First-principles data

Rh4RuHf5 (P4/mmm, #123) by r²SCAN => absorption cross section per particle volume (C_abs/V) for a small sphere immersed in water, 400 to 700 nm 19 μm²/μm³, absorption cross section per particle volume (C_abs/V) for a small sphere immersed in water, 700 to 1350 nm 7.0 μm²/μm³
Pd3Mg2Sc3 (Immm, #71) by r²SCAN => (ρλ)_max (worst transport axis) 15.8 ×10⁻¹⁶ Ω m²
GdTeO3Br (Pnma, #62) by r2SCAN shifted to the HSE06 gap => refractive index extrapolated to infinite wavelength 1.92, ε_inf 3.69, index of refraction at 589 nm 1.97, long-wavelength refractive-index anisotropy 0.105, Δn at 589 nm 0.119, V-number 28
Zr2Ru5GeB2 (P4/mbm) by r²SCAN => Zr 4d partial density of states at the Fermi level per eV per Zr atom 0.32, Ru 4d partial density of states at the Fermi level per eV per Ru atom 0.41, Ge 4s partial density of states at the Fermi level per eV per Ge atom 0.006, Ge 4p partial density of states at the Fermi level per eV per Ge atom 0.12, B 2p partial density of states at the Fermi level per eV per B atom 0.084
MnNd7Br12 (R-3, #148) by r2SCAN+rVV10 => E_f -1.7 eV atom⁻¹
ThRbSe2Cl (P21/m, #11) by r2SCAN+rVV10 => hole effective mass at 5° from the c axis 2.4 m_e, b-axis hole mass m_h,b 3.2 m_e, hole effective mass at 5° from the a* axis 9.7 m_e
C12H26N6O8 (P-1) by r2SCAN+rVV10 => band gap pressure coefficient -56.8 meV/GPa, calculated derivative of the band gap with respect to ln V 1.02 eV, calculated direct-gap volume deformation potential a_V 0.38 eV, modulus of hydrostatic compression 18.0 GPa
Ga2Ag4Mg3 (C2/m, #12) by r²SCAN => 4d orbital population per Ag atom (occupied states) 9.8, centre of gravity of the occupied Ag 4d states with respect to the Fermi energy -5.54 eV, 4s orbital population per Ga atom (occupied states) 1.3, centre of gravity of the occupied Ga 4s states with respect to the Fermi energy -6.81 eV, 4p orbital population per Ga atom (occupied states) 2.9, centre of gravity of the occupied Ga 4p states with respect to the Fermi energy -3.37 eV
Zn3RuHf4 (P4/mmm, #123) by r²SCAN => (ρλ)_max (worst transport axis) 38.1 ×10⁻¹⁶ Ω m²
BaIn2Te2Se2 (Cccm) by r2SCAN with spin–orbit coupling => VB spin splitting 0.00 meV, valence-band spin-splitting constant 0.00 eV Å, spin splitting of the conduction band 0.00 meV, CB spin-splitting coefficient α 0.00 eV Å
GaScMgS4 (Pnma, #62) by r2SCAN shifted to the HSE06 gap => refractive index at 589 nm for light polarized along a 2.41, n_b(589 nm) 2.48, real part of the refractive index for E ∥ c at 589 nm 2.53
BiIn8 (I4/mmm, #139) by r²SCAN => optical reflectivity R at 450 nm 83 %, optical reflectivity R at 550 nm 85 %, optical reflectivity R at 633 nm 86 %, optical reflectivity R at 650 nm 85 %
Co3MoHf2 (P63/mmc, #194) by r²SCAN => Fermi-level density of states 0.58 per eV per atom
La3B2N3 (P2/m) by r²SCAN => E_f -1.3 eV atom⁻¹
YRu2RhB2 (Cmmm) by r²SCAN => absorption cross section per particle volume (C_abs/V) for a small sphere immersed in water, 400 to 700 nm 14 μm²/μm³, absorption cross section per particle volume (C_abs/V) for a small sphere immersed in water, 700 to 1350 nm 5.4 μm²/μm³
C8H5NiS5 (P21) by r2SCAN+rVV10 => magnetization M 0.0 μ_B/atom
KCrGeS3 (P21/m) by r²SCAN => electron effective mass at 15° from [101] 0.82 m_e, effective electron mass in the b direction 0.92 m_e, m_e* along [10−1] 3.2 m_e
ZrAg2Rb2Se4 (C222, #21) by r2SCAN+rVV10 shifted to the HSE06 gap => refractive index extrapolated to infinite wavelength 2.31, ε_inf 5.32, index of refraction at 589 nm 2.47, long-wavelength refractive-index anisotropy 0.029, Δn at 589 nm 0.025, V-number 9.3
BiP2O7 (P21/c, #14) by r²SCAN => 2p orbital population per O atom (occupied states) 5.0, centre of gravity of the occupied O 2p states with respect to the Fermi energy -3.51 eV
Ba2GaBi5 (I4mm) by r2SCAN+rVV10 => average Bader volume per Ba atom 29.2 Å³, average Bader volume per Ga atom 29.0 Å³, average Bader volume per Bi atom 38.6 Å³
Al2Cu (I41/amd, #141) by r²SCAN => cell volume per atom 15 A^3/atom [measured: Al2Cu (I4/mcm): volume 14.96 Å³/atom (diffraction)]
Al8W2V (C2/m, #12) by r²SCAN => Fermi-level density of states 0.36 per eV per atom
ZnIrNiCa2 (Imm2, #44) by r²SCAN => calculated band-gap energy 0.0 eV
Nb3C2 (P-3m1) by r²SCAN => optical reflectivity R at 450 nm 51 %, optical reflectivity R at 550 nm 57 %, optical reflectivity R at 633 nm 58 %, optical reflectivity R at 650 nm 58 %